First-principles data

formula & space group & system & theory & remark & result & expt. \\
\hline
ZrHf2O6 & #139 & - & r²SCAN & - & volume 11 Å³ per atom & - \\
Si3N4 & Fd-3m & on the lattice of Ge3N4 & MS2 & - & computed smallest direct gap 3.196 eV & unstrained Si3N4 (γ, spinel, Fd-3m): band gap = 5.05 eV (direct) \\
alpha-dibismuth triselenide & - & - & revPBE+D3(BJ) & - & shear modulus (Hill average) 29.90 GPa; Young's modulus (Hill average) 74.21 GPa; elastic constant C11 97.73 GPa; elastic constant C12 24.64 GPa; elastic constant C13 32.30 GPa; elastic constant C33 62.22 GPa & Bi2Se3 (R-3m): Young's modulus = 58.6 GPa (film, polycrystalline, (00l)-textured, nanoindentation) \\
ordered ZnTe0.5S0.5 & #8 & - & LDA & - & formation energy -0.6 eV per atom & - \\
19H-carborundum & #156 & - & HSE06@PBE & - & computed band gap 2.9 eV & SiC (4H, P63mc): band gap = 3.2 eV (300 K) \\
VTiRb6O7 & #7 & - & r²SCAN & - & largest spin moment on one atom 0.890 μB & - \\
Ti2AlCuO6 & #146 & - & rigid-ion Morse (force field) & - & bulk modulus 188 GPa & - \\
AlYN2 & #123 & - & HSEsol & - & computed smallest direct gap 1.575 eV & - \\
Cd4SSeTe2 & Pm & +1.2% biaxial strain in the (001) plane & r²SCAN & - & computed band gap 0.5 eV & - \\
VAlO2Se2 & #65 & - & PBEsol & - & density of states within about 0.2 eV of the Fermi level 0.605 states/eV per atom; spin polarisation near the Fermi level 68.04 %; largest spin moment on one atom 1.461 μB & - \\
ordered W0.5Mo0.5O3 & #38 & - & PBE & - & volume 14 Å³ per atom & - \\
lithium orthogermanate (Li4GeO4) & #2 & - & PBEsol & - & electron effective mass 0.58 electron masses & - \\
tritin tetranitride (Sn3N4) & #159 & -2.4% uniaxial strain along [1-100] & r²SCAN & - & computed band gap 0.8 eV & unstrained Sn3N4 (Fd-3m): band gap = 1.6 eV (powder, soft X-ray absorption and emission spectroscopy) \\
Ta2AlScO8 & #3 & - & r²SCAN & - & hole mass (harmonic mean over directions) 1.906 m_e & - \\
ordered In0.5Ga0.5S0.5Se0.5 & #160 & -1.6% biaxial strain in the (0001) plane & MACE-MPA-0+D3(BJ) (machine-learned potential) & - & volume 25 Å³ per atom & - \\
CoCu2O2F & #164 & - & PBE+U & - & formation energy -1.0 eV per atom & - \\
MgSiAs2 & R-3m & - & MACE-MPA-0 (machine-learned potential) & - & bulk modulus 74 GPa & - \\
Fe6Co5Ni & Pmmm & - & MACE-MPA-0 (machine-learned potential) & - & bulk modulus 201 GPa & - \\
HfNbN2 & P4/mmm & - & rVV10 & - & density of states within about 0.2 eV of the Fermi level 0.464 states/eV per atom; mean Fermi velocity 7.979 10⁵ m/s & - \\
Ga2BN3 & #146 & - & PET-MAD-S 1.6 (machine-learned potential) & - & bulk modulus 238 GPa & - \\
CdSn5O6 & Cm & - & PBE & - & lattice constant a 10.56 Å; lattice constant b 5.508 Å; lattice constant c 7.991 Å; density 6.015 g/cm³; mean distance to the nearest neighbour 2.216 Å; β of the conventional cell 107.7 ° & - \\
Si5C3Ge2 & #160 & - & PBE+D3 & - & computed band gap 0.0 eV & - \\
SnSi11 & #5 & - & PBE & doubtful & electron effective mass 0.28 electron masses & - \\
Sn2Sb2Se5 & #8 & -3% uniaxial strain along [100], other dimensions held & PBE & - & energy relative to the unstrained cell 5.328 meV/atom; uniaxial stress, positive in tension -1.921 GPa & - \\